| Compound | Symmetry | System | Method | Remark | E_vac − E_VBM [eV] | observed |
|---|---|---|---|---|---|---|
| In2PSb | P3m1 | (11-20) surface, 8.7 Å film | PBEsol | - | 5.0 | - |
| rutile GeO2 | P42/mnm | (110) surface, 6.3 Å film | AM05 | - | 7.9 | - |
| orthorhombic InGa2P3(010) slab | No. 44 | 17.7 Å thick film | PBEsol | - | 5.3 | - |
| Si2N2O | - | (110) film, about 14 Å thick, with Sb for the outermost N | revPBE+D3 | - | 4.9 | - |
| chalcopyrite zinc tin phosphide(110) slab | No. 122 | 4.0 Å thick film | PBE | - | 5.3 | ZnSnP2 (I-42d): ionisation energy 5.2 eV |
| In2AlGaSe2Te2 | - | two-dimensional (2D) nanosheet | SCAN | - | 5.2 | - |
| triclinic GaAl4AsSb4(010) slab | No. 1 | 4.3 Å thick film | HSE06@PBE | - | 5.5 | - |
| tetragonal GaAlSb2(100) slab | No. 115 | 19.6 Å thick film | PBEsol | - | 4.7 | - |
| low quartz (silica) | - | (0001) slab, 7.3 Å thick film | PBEsol | - | 8.5 | SiO2 (amorphous): ionisation energy 9.4 eV |
| CdZn2SSe2 | P3m1 | (11-20) surface, 8.1 Å film | PBEsol | - | 5.8 | - |
| rhombohedral Al4C3 | R-3m | (10-11) surface, 14.4 Å film | PBE | - | 4.3 | - |
| InSbTe3 | - | sheet | LDA | doubtful | 5.3 | - |